Computed values

MgHgAl4O8 [F-43m] / MACE-MPA-0 (machine-learned potential) / mean atomic volume 10.6 A^3/atom
tetragonal ordered LiCl0.8Br0.2 [I4/mmm], at 8 GPa / r²SCAN+rVV10 / harmonic mean of the directional hole effective masses 0.840 m_e
Sn4C9Si3 [P3m1] / rVV10 / mean atomic volume 13.3 A^3/atom
MoTiN2 [R-3m] / PET-OMat-S (machine-learned potential) / lowest zone-centre optic mode frequency (negative when imaginary) -122.7 1/cm
cubic LiMgF3 [Pm-3m] / GW (G0W0 from LDA) / computed lowest direct bandgap 7.546 eV
tetragonal TaPtGe [P4/nmm], at 6 GPa / PET-MAD-S 1.6 (machine-learned potential) / mean atomic volume 16.3 A^3/atom
monoclinic Ru2Ni2CuAl5 [P2/m], +2.4% uniaxial strain along [001] / PBEsol / density of states within about 0.2 eV of the Fermi energy 0.344 states/eV per atom / strain energy per atom 4.248 meV per atom
AlSb, on the lattice of GaSb / PBEsol / Poisson's ratio (Hill) 0.283 / speed of sound (longitudinal, polycrystalline) 4.777 km s⁻¹ / polycrystalline transverse sound velocity 2.628 km s⁻¹ / θD from elastic constants 283.4 K; vs experiment: unstrained AlSb (F-43m): Poisson's ratio = 0.268 (isotropic average of measured elastic constants), longitudinal speed of sound = 4.91 km/s, transverse speed of sound = 2.84 km/s, Debye temperature = 292 K (referred to 0 K)
tetragonal ordered Ga0.5In0.5N [P4/mmm] / PET-OMat-S (machine-learned potential) / K0 172 GPa
Bi2Sb [C2/m], +2% uniaxial strain along [001] / PBEsol / mean atomic volume 32.9 A^3/atom
tetragonal Sn2FeNbO6 [P4/mmm] / HSEsol / magnetization M 0.50 Bohr magnetons per atom
orthorhombic HfPtSi [Pnma] / PBE / ΔEf -1.10 eV atom⁻¹
antiperovskite Fe3PdN, +2.4% biaxial strain in the (001) plane / PBE / density of states within about 0.2 eV of the Fermi energy 0.855 states/eV per atom / near-EF spin polarization -70.93 % / largest single-site spin moment (m_max) 2.715 μ_B / mean in-plane normal stress in the tension-positive convention 7.133 GPa
rhombohedral Mg2CdZn5Se8 [R3m], -3% biaxial strain in the (0001) plane, other dimensions held / PBE / mean NN distance 2.469 Å / shortest Cd–X distance (X in the first shell) 2.589 Å / largest Cd–ligand distance in the first coordination shell 2.619 Å
monoclinic ordered Sn0.125Si0.375Ge0.5 [Cm], +1.5% biaxial strain in the (100) plane / PET-OMat-S (machine-learned potential) / strain energy per atom 4.812 meV per atom / mean in-plane normal stress in the tension-positive convention 2.129 GPa
trigonal Al2Cu [P-3m1], +4.5% biaxial strain in the (11-20) plane, other dimensions held / PBE (remark: without LO-TO splitting) / highest-frequency Γ mode without LO–TO splitting 274 1/cm
cubic SrSnO3 / PBEsol (remark: doubtful) / mean atomic volume 13.4 A^3/atom; vs experiment: SrSnO3 (Pnma): volume = 13.13 Å³/atom (diffraction)
Ni4GeSi3 [R3], +2.4% biaxial strain in the (0001) plane, other dimensions held / TPSS / density of states within about 0.2 eV of the Fermi energy 0.371 states/eV per atom
spinel LiTi2O4 [Fd-3m] / RPBE / density of states within about 0.4 eV of the Fermi energy 0.368 states/eV per atom
orthorhombic KTaO3 [Cmcm] / PBE / density 4.323 g/cm3 / mean NN distance 2.044 Å / lattice parameter along the a axis 7.814 Å / lattice constant b 9.063 Å / unit cell dimension c 5.816 Å / average nearest-neighbor distance at the 4-coordinate K site 2.629 Å; vs experiment: KTaO3 (cubic perovskite, Pm-3m): density = 7.022 g/cm³ (calculated from crystal structure)
MgTe [Fm-3m] / PBE (remark: doubtful: it includes the strain energy of another functional's geometry) / energy difference ΔE with respect to the wurtzite phase 66.08 meV per atom
rhombohedral Pb2OS [R-3m] / WC / ΔEf -0.85 eV atom⁻¹
MgGeN2 [R3m], +1.5% biaxial strain in the (0001) plane, other dimensions held / MACE-MPA-0 (machine-learned potential) / lowest zone-centre optic mode frequency (negative when imaginary) 153.6 1/cm
cubic BaZrO3 [Pm-3m] / GW (G0W0 from LDA) / computed lowest direct bandgap 5.156 eV; vs experiment: smallest direct gap = 5.3 eV (cubic perovskite, Gamma-Gamma)
LiNbO3-type MnSnO3, -4.5% biaxial strain in the (0001) plane / PBEsol / largest single-site spin moment (m_max) 4.237 μ_B / strain energy per atom 45.84 meV per atom / mean in-plane normal stress in the tension-positive convention -13.54 GPa
tetragonal RuNiAl2 [P4/mmm], -1.6% biaxial strain in the (001) plane / MACE-MPA-0 (machine-learned potential) / strain energy per atom 7.763 meV per atom / mean in-plane normal stress in the tension-positive convention -6.040 GPa
ordered Sn0.5Ge0.5S2, two-dimensional (2D) nanosheet, -2% uniaxial strain in its plane, at right angles to a shortest lattice vector / HSEsol / computed energy band gap 1.63 eV
orthorhombic TaNbAsP [Imm2], +2.4% biaxial strain in the (001) plane, other dimensions held / PET-OMAD-S (machine-learned potential) / strain energy per atom 24.07 meV per atom / mean in-plane normal stress in the tension-positive convention 9.425 GPa
monoclinic ordered Ge0.5Si0.5O2 [P2_1], -0.8% uniaxial strain along [001] / PBEsol / effective mass of electrons 0.56 m_e
rhombohedral MgZn5O6 [R3], -1% biaxial strain in the (0001) plane / PBE / effective mass of electrons 0.20 m_e
BaPbHf2O6 [P4/mmm], at 5 GPa / MACE-MPA-0+D3(BJ) (machine-learned potential) / mean atomic volume 14.0 A^3/atom
rhombohedral In2GaAlO6 [R3] / PBEsol / mean atomic volume 10.9 A^3/atom